Simulation summary

With r²SCAN+rVV10, we obtain for Bi-site Ge (Ge_Bi) (site 2 of 3) in Bi3SbTe6 (R3m, No. 160) (1 in every 12 substituted) a lattice constant a of 4.333 Å, a lattice constant c of 62.41 Å, a mean distance from the doped site to its 6 nearest neighbours of 3.054 Å and a change in volume per atom of -1.732 %.
Calculations on YScInN3 (Imm2) with SevenNet-l3i5 (machine-learned potential) yield a formation energy of -1.1 eV/atom.
Calculations on a neutral Si-on-Mg antisite in Mg2Si (Fm-3m) (24-atom cell) with hybrid DFT (HSE06) (remark: doubtful: the moment doesn't fit the electron count, so bands are partly filled on this k-mesh) yield a computed gap between filled and empty levels of 0.000 eV, a net spin moment of the cell of 0.750 μB and a largest spin moment on one atom of 0.040 μB.
Calculations on the In2Sr4PN (010) surface (Amm2, No. 38) (5.9 Å thin film) with PET-OMat-S (machine-learned potential) yield a surface energy of 0.6 J/m2.
Calculations on the (11-20) surface of CrFeTe2 (P-3m1) (6.0 Å film) with DFT-PBEsol yield a mean distance to the nearest neighbour of 2.529 Å, a distance between the film's outermost nuclei of 4.138 Å and a shortest distance between two atoms of 2.420 Å.
With rev-vdW-DF2, we obtain for Zr-site Sc (Sc_Zr) in Os2Zr (P6_3/mmc, No. 194) (1 in every 12 substituted) (remark: doubtful: it includes the strain energy of another functional's geometry) a substitution energy of 0.1 eV.
With DFT-PBEsol, we obtain for the (001) surface of HoN (Fm-3m) (4.8 Å film) an electron affinity of 2.4 eV.
In experiments on In2SrS4 (Fddd), the volume is 25.66 Å³/atom (diffraction). With PET-OMat-S+D3(BJ) (machine-learned potential), we obtain for In2SrS4 (Cccm, No. 66) a volume of 25 Å³/atom.